Hg3(AsO4)Cl (P213): theory against experiment

Volume: calculated: r2SCAN 16.84 Å³/atom | experiment: 16.34 Å³/atom (diffraction)